| Crystal | Space group | System | Theory | Remark | Result | experiment |
|---|---|---|---|---|---|---|
| In3AsSb2 | Imm2 | +2.25% biaxial strain in the (001) plane | GGA-PBEsol | without LO-TO splitting | highest optical phonon frequency at Γ 202 cm-1 | - |
| Hf3ReS8 | P-6m2, #187 | at p = 1.5 GPa | PBE+D3(BJ) | - | cell parameter a 3.417 Å; cell length c 23.36 Å; density 6.876 g cm⁻³; average nearest-neighbour interatomic distance 2.502 Å; average Hf-site bond length (6 nearest neighbors) 2.530 Å | - |
| trigonal Te | - | (10$\bar{1}$0)-plane biaxial strain: +1.5% | GGA-PBEsol | - | E(ε) − E(0) 3.034 meV/atom; average in-plane stress (tensile positive) 1.012 GPa | - |
| PbTiO$_{2}$Te | P4/mmm | - | SevenNet-0 (machine-learned potential) | - | shear modulus (VRH average) 29.61 GPa; modulus of elasticity (Hill average) 79.84 GPa; C$_{11}$ 208.4 GPa; C$_{12}$ 140.9 GPa; C$_{13}$ 19.87 GPa; C$_{33}$ 109.4 GPa | - |
| rhombohedral BaTiO3 | R3m | - | GGA-PBE | - | directionally averaged hole effective mass (harmonic mean) 1.553 m_e | - |
| orthorhombic tridymite (SiO2) | C2221 | - | GGA-PBEsol | doubtful | directionally averaged hole effective mass (harmonic mean) 2.384 m_e | - |
| Nb4AsP3 | C2 | - | r2SCAN meta-GGA | doubtful: it includes the strain energy of another functional's geometry | E$_{form}$ -1.01 eV atom⁻¹ | - |
| SrSnCO | P3m1 | - | DFT-LDA | doubtful: it includes the strain energy of another functional's geometry | E$_{form}$ -0.86 eV atom⁻¹ | - |
| intermetallic CuIn$_{3}$ | P6$_{3}$/mmc | - | GGA-PBEsol | - | density 7.820 g cm⁻³; average nearest-neighbour interatomic distance 2.825 Å; cell parameter a 6.778 Å; cell length c 4.355 Å; minimum pair distance r$_{min}$ around Cu sites 2.825 Å | - |
| Zr2Cd | I4/mmm | - | GGA-PBE | - | out-of-plane (c-axis) ρλ product 17.38 10⁻¹⁶ Ω m² | - |
| MnHg2Ga2 | Fmmm | - | GGA-PBEsol | not the ground state | DOS within ~0.2 eV of E$_{F}$ 0.525 states/eV per atom; near-E$_{F}$ spin polarization -82.00 %; maximum spin magnetic moment on a single atom 1.303 Bohr magnetons | - |
| intermetallic CuSn$_{4}$ | Ccce | (001)-plane biaxial strain: +1% | RPBE | - | mean atomic volume 26.1 Å3/atom | - |
| Sb$_{4}$Se$_{5}$S | - | atomically thin sheet, uniaxially strained in-plane by +0.8%, normal to a shortest lattice vector | PBE0@PBE | - | E$_{vac}$ − E$_{CBM}$ 4.20 eV | - |
| indium gallium nitride (InGaN$_{2}$) | Pmn2$_{1}$ | - | GGA-PBE | - | mean atomic volume 13.8 Å3/atom | - |
| hafnium palladium silicide (HfPdSi) | Pnma | 15 GPa | r2SCAN+rVV10 | - | softest optical mode frequency at q = 0 (negative if unstable) 116.8 cm-1 | - |
| scandium telluride (Sc$_{2}$Te$_{3}$) | - | atomically thin sheet | GGA-PBEsol | - | average nearest-neighbour interatomic distance 2.853 Å; thickness excluding van der Waals radii 6.850 Å; cell parameter a 4.075 Å; average Sc-site bond length (6 nearest neighbors) 2.913 Å | - |
| yttrium silver telluride (YAgTe$_{2}$) | P$\bar{4}$2$_{1}$m | -2% strain applied along the [110] axis | PBE0@PBE | - | calculated energy gap 2.21 eV | - |
| cubic perovskite LaAlO$_{3}$ | - | +2% strain applied along the [110] axis | PET-OMAD-S (machine-learned potential) | without LO-TO splitting | highest optical phonon frequency at Γ 668 cm-1 | - |
| platinum nickel telluride (PtNiTe$_{2}$) | P$\bar{3}$m1 | - | GGA-PBE | - | softest optical mode frequency at q = 0 (negative if unstable) 44.81 cm-1 | - |
| bismuth lead tin oxide (Bi$_{2}$PbSnO$_{6}$) | R$\bar{3}$ | - | DFT-LDA | - | E$_{form}$ -1.34 eV atom⁻¹ | - |
| B1 CdTe | - | - | GGA-PBEsol | - | isotropic aggregate V$_{S}$ 1.868 km s⁻¹; elastic-constant Debye temperature T$_{D}$ 208.8 K | CdTe (F-43m): Debye temperature = 164 K (from elastic constants); CdTe (zincblende, F-43m): transverse speed of sound = 1.7 km/s (300 K) |
| VPtNi2Si4 | Pm | - | GGA-PBEsol | - | mean atomic volume 13.6 Å3/atom | - |
| Ta2O5 | Cmmm | -1% biaxial strain in the (100) plane | optB88-vdW | - | E(ε) − E(0) 4.647 meV/atom; average in-plane stress (tensile positive) -4.855 GPa | - |
| scandium indium nitride (ScInN$_{2}$) | R$\bar{3}$m | - | r2SCAN meta-GGA | - | directionally averaged hole effective mass (harmonic mean) 0.426 m_e | - |
| lanthanum arsenide (LaAs) | P6$_{3}$/mmc | 1 GPa | GGA-PBEsol | - | density 6.179 g cm⁻³; average nearest-neighbour interatomic distance 3.052 Å; minimum pair distance r$_{min}$ around La sites 3.040 Å | - |
| Au | Fm-3m | - | DFT-LDA | - | DOS within ~0.2 eV of E$_{F}$ 0.279 states/eV per atom; mean Fermi velocity ⟨v$_{F}$⟩ 13.46 10⁵ m/s | - |
| titanium tantalum silicide (TiTaSi$_{2}$) | R$\bar{3}$m | - | GGA-PBE | - | elastic-constant Debye temperature T$_{D}$ 336.9 K | - |
| intermetallic HfSn | P2$_{1}$3 | - | GGA-PBEsol | - | mean atomic volume 21.9 Å3/atom | volume = 21.88 Å³/atom (diffraction) |
| BaHfO2F2 | R3m | at 1.5 GPa | GGA-PBE | - | mean atomic volume 14.7 Å3/atom | - |
| Bi$_{2}$O$_{2}$BrI | P4mm | - | PBE+D3(BJ) | - | bulk elastic modulus 37 GPa | - |
| intermetallic PtPd | Fd$\bar{3}$m | - | WC | - | calculated energy gap 0.00 eV | - |
| gallium aluminum arsenide (Ga$_{2}$AlAs$_{3}$) | P$\bar{4}$m2 | (110)-plane biaxial strain: +3% | GGA-PBEsol | - | calculated energy gap 0.40 eV | - |